First-principles data

| Compound | Symmetry | Case | Theory | Remark | Average volume per atom [Å^3/atom] | observed |
|---|---|---|---|---|---|---|
| PtFeGd | Imma | -1.2% biaxial strain in the (001) plane | PBE | - | 17.7 | - |
| InGaAlN3 | Imm2 | +2.4% biaxial strain in the (001) plane | PBE | - | 13.0 | - |
| ordered Ba$_{0.5}$Sr$_{0.5}$Zr$_{0.5}$Ti$_{0.5}$O$_{3}$ | Pmm2 | - | rigid-ion Morse (force field) | doubtful | 13.5 | - |
| GaAl | R-3m | -1% biaxial strain in the (0001) plane | PBE+D4 | doubtful: the k-mesh, or the interpolation on it, may be too coarse | 16.4 | - |
| ScInSe3 | I-4m2 | -1.5% biaxial strain in the (001) plane | PET-OMAD-S (machine-learned potential) | - | 25.2 | - |
| MgPbS$_{2}$ | I4/mcm | - | r2SCAN+rVV10 | - | 21.6 | - |
| CaCuOS | Pmmm | at 15 GPa | MACE-MPA-0 (machine-learned potential) | - | 14.2 | - |
| ZrPbO$_{2}$Se | P4mm | -2% biaxial strain in the (100) plane | LDA | - | 18.4 | - |
| PbSi$_{5}$Ge$_{6}$ | P3m1 | - | PBEsol | - | 22.8 | - |
| PbGe$_{7}$ | P3m1 | - | GFN1-xTB (tight binding) | - | 26.2 | - |
| ordered Hg$_{0.5}$Zn$_{0.5}$Te | P3m1 | - | PBEsol | - | 31.0 | - |
| In3GaAl3P7 | R3m | - | PBEsol | - | 22.5 | - |
| GaZnHgP$_{2}$ | P2/m | - | PBE | - | 19.5 | - |
| ordered Sn$_{0.5}$Ge$_{0.25}$Si$_{0.25}$O$_{2}$ | Cmmm | +1.5% biaxial strain in the (001) plane | MACE-MPA-0 (machine-learned potential) | - | 10.9 | - |
| TaNb2 | Fmmm | -1.6% biaxial strain in the (001) plane | PBE | - | 18.0 | - |
| ordered Sc$_{0.25}$In$_{0.25}$Al$_{0.5}$N | I-4 | +1% biaxial strain in the (001) plane | MACE-MPA-0 (machine-learned potential) | - | 12.7 | - |
| WHfO$_{4}$ | P4/mmm | -0.75% uniaxial strain along [001] | MACE-MPA-0 (machine-learned potential) | - | 10.8 | - |
| triiron tetraselenide | C2/m | - | PBEsol | - | 15.2 | volume = 17.70 Å³/atom (diffraction) |
| NbTiN$_{2}$ | P4/mmm | - | PBE | - | 10.3 | - |
| FeZrRbAs$_{2}$ | I-4m2 | spins alternating (001) planes | PBEsol | - | 25.2 | - |
| baddeleyite-type hafnia | - | - | LDA | - | 11.0 | volume = 11.53 Å³/atom (diffraction) |
| ordered Hf$_{0.5}$Ti$_{0.5}$Si$_{0.5}$Ge$_{0.5}$ | Pm | - | PET-OMat-S (machine-learned potential) | - | 16.7 | - |
| Mn6In2CN | P4/mmm | -0.5% biaxial strain in the (001) plane | PET-OMat-S (machine-learned potential) | - | 12.1 | - |
| Cd2Zn3SeTe4 | R3m | - | PET-MAD-S 1.6+D3(BJ) (machine-learned potential) | - | 29.3 | - |